Calculated properties

With PBE, we obtain for ZnNiTi2O6 (R3) a volume of 10.4 Å³/atom.

Calculations on mercury(II) sulfate (F4̄3m) with PBE yield a lattice constant a of 8.505 Å, a density of 3.203 g/cm³, a mean distance to the nearest neighbour of 1.600 Å, a shortest distance from Hg to its first shell of neighbours of 2.203 Å and a longest distance from Hg to its first shell of neighbours of 2.203 Å. As measured, HgSO4 (orthorhombic, Pmn21) has a density of 6.47 g/cm³ (298 K).

With r2SCAN+D3(BJ), we obtain for ZrSeTe (P6₃mc) a density of 5.783 g/cm³, a mean distance to the nearest neighbour of 2.774 Å, a lattice constant a of 3.807 Å, a lattice constant c of 13.63 Å and a mean distance from the Zr site to its 6 nearest neighbours of 2.814 Å.

With optB88-vdW, we obtain for cubic germanium(II) telluride a volume of 27.4 Å³/atom. Measurements on it find a volume of 26.81 Å³/atom (diffraction).

With PBEsol, we obtain for nickel monoxide (R3̄m) (remark: doubtful) an elastic constant C44 of 100.7 GPa, a Poisson's ratio (Hill average) of 0.358, a longitudinal speed of sound in a polycrystal of 6.885 km/s, a transverse speed of sound in a polycrystal of 3.237 km/s and an elastic Debye temperature of 526.7 K. In experiments on it, the Poisson's ratio is 0.28 (single crystal, 298 K, Voigt-Reuss-Hill average of measured pseudocubic elastic constants), the longitudinal speed of sound is 6.58 km/s (trigonal, single crystal, 296 K, Hill average from single-crystal constants, ultrasonic pulse), the transverse speed of sound is 3.614 km/s (trigonal, single crystal, 300 K, Hill average from single-crystal constants, ultrasonic pulse) and the Debye temperature is 571.8 K (trigonal, single crystal, 300 K, from elastic constants, ultrasonic pulse).

With rev-vdW-DF2, we obtain for Ge₂SiC (P6̄m2) (remark: without LO-TO splitting) a highest zone-center phonon frequency of 486 cm-1.

Calculations on ZrNb₄AlN₆ (P3m1) with PET-OMat-S (machine-learned potential) (remark: without LO-TO splitting) yield a highest zone-center phonon frequency of 641 cm-1.

With RPBE, we obtain for Cd₄STe₂Se (Pmm2) a volume of 33.4 Å³/atom.

Calculations on Zn₆S₅Se (P3m1) with PBE (remark: doubtful: it includes the strain energy of another functional's geometry) yield a formation energy of -0.79 eV/atom.

Calculations on VCrH (Cm) (biaxially strained by +4.5% in the (001) plane) with PET-MAD-S 1.6 (machine-learned potential) yield an energy relative to the unstrained cell of 26.73 meV/atom and a mean in-plane stress, positive in tension of 10.67 GPa.

Calculations on CsCl-type lithium auride (Pm3̄m) with WC (remark: doubtful: it includes the strain energy of another functional's geometry) yield a formation energy of -0.51 eV/atom.

With PBEsol, we obtain for carborundum (P3m1) a formation energy of -0.26 eV/atom. Experiment gives SiC (cubic, beta, F-43m) a formation enthalpy of -65.3 kJ/mol (298.15 K).